DFT results

Calculations on alpha-ThSi2-type calcium disilicide with r2SCAN yield a shear modulus of 43.3 GPa and a Young's modulus of 107 GPa.
With r2SCAN, we obtain for Ca3 Ga3 Ni2 in Cmcm a shear modulus of 25 GPa and a Young's modulus of 64 GPa.
Calculations on Bi2 Cs3 Y1 in Ibam with r2SCAN yield a shear modulus of 5 GPa and a Young's modulus of 14 GPa.
Calculations on δ-titanium mononitride with r2SCAN yield a shear modulus of 203 GPa and a Young's modulus of 495 GPa. Experimentally, TiN (Fm-3m) has a shear modulus of 173 GPa (Brillouin scattering) and a Young's modulus of 340 GPa.
With r2SCAN, we obtain for Li2 O2 V1 in P-3m1 a shear modulus of 85 GPa and a Young's modulus of 207 GPa.
Calculations on molybdenum mononitride in P-6m2 with r2SCAN yield a shear modulus of 218 GPa and a Young's modulus of 547 GPa. Experiment gives MoN (P63mc) a shear modulus of 190 GPa (ultrasonic sound velocities).
Calculations on antiperovskite Co3SnC with r2SCAN yield a shear modulus of 104 GPa and a Young's modulus of 271 GPa.
Calculations on Rb2Tl2HgMn5Te8 in Pccm with r2SCAN+rVV10 yield a shear modulus of 11 GPa and a Young's modulus of 28 GPa.
With r2SCAN, we obtain for Sc2 Se1 in P-3m1 a shear modulus of 40 GPa and a Young's modulus of 101 GPa.
With r2SCAN+rVV10, we obtain for Bi1 Mg2 O6 V1 in Pnma a shear modulus of 44 GPa and a Young's modulus of 114 GPa.
With r2SCAN, we obtain for Ca2 Nd2 Se3 Te1 in I4/mmm a shear modulus of 36 GPa and a Young's modulus of 90 GPa.
With r2SCAN+U, we obtain for chromium orthovanadate in Cc a shear modulus of 80 GPa and a Young's modulus of 202 GPa.
With r2SCAN, we obtain for Nd2 O5 Pd1 Pt1 in Pm a shear modulus of 61 GPa and a Young's modulus of 162 GPa.
Calculations on B4 Mg1 N2 Sc3 in R-3m with r2SCAN yield a shear modulus of 148 GPa and a Young's modulus of 351 GPa.
Calculations on Ga2 Nd1 Zn2 in I4/mmm with r2SCAN yield a shear modulus of 54 GPa and a Young's modulus of 133 GPa.
With r2SCAN+U, we obtain for Cu1 Ni4 O5 in C2/m a shear modulus of 93 GPa and a Young's modulus of 242 GPa.
Calculations on O6 Sn2 Zr1 in Pnnm with r2SCAN yield a shear modulus of 98 GPa and a Young's modulus of 255 GPa.
Calculations on MgSn2Sb3 in Immm with r2SCAN yield a shear modulus of 17 GPa and a Young's modulus of 47 GPa.
Calculations on Nb4 O5 Ti1 in P4/m with r2SCAN+U yield a shear modulus of 150 GPa and a Young's modulus of 376 GPa.
Calculations on As1 K1 O7 P2 in P2_1/c with r2SCAN yield a shear modulus of 10 GPa and a Young's modulus of 27 GPa.
With r2SCAN, we obtain for B4 V3 in P4_2/nmc a shear modulus of 257 GPa and a Young's modulus of 596 GPa.
Calculations on ordered Sr0.25Ca0.75O in Pm-3m with r2SCAN yield a shear modulus of 74 GPa and a Young's modulus of 182 GPa.
Calculations on C1 Cd1 Ta2 in P6_3/mmc with r2SCAN yield a shear modulus of 97 GPa and a Young's modulus of 246 GPa.
Calculations on Ag3 F10 N1 O1 in P1 with r2SCAN+rVV10 yield a shear modulus of 9 GPa and a Young's modulus of 25 GPa.
With r2SCAN, we obtain for Be2SiSe4 in I-42m a shear modulus of 41 GPa and a Young's modulus of 99 GPa.
Calculations on ScIn2S4 in Cmmm with r2SCAN+rVV10 yield a shear modulus of 33 GPa and a Young's modulus of 85 GPa.
With r2SCAN, we obtain for Cr1 Cs2 H5 in P4/mmm a shear modulus of 13 GPa and a Young's modulus of 31 GPa.
Calculations on Al2 Cd1 P4 Si1 in I-42m with r2SCAN yield a shear modulus of 47 GPa and a Young's modulus of 121 GPa.
With r2SCAN, we obtain for BiBeSiBO6 in Pca21 a shear modulus of 56 GPa and a Young's modulus of 106 GPa.
With r2SCAN+rVV10, we obtain for Ba4Bi2O in I4mm a shear modulus of 20 GPa and a Young's modulus of 50 GPa.
With r2SCAN+D4, we obtain for Ga3SiTe2 in R3m a shear modulus of 17 GPa and a Young's modulus of 43 GPa.
Calculations on BaLa4O6 in C2/m with r2SCAN yield a shear modulus of 44 GPa and a Young's modulus of 116 GPa.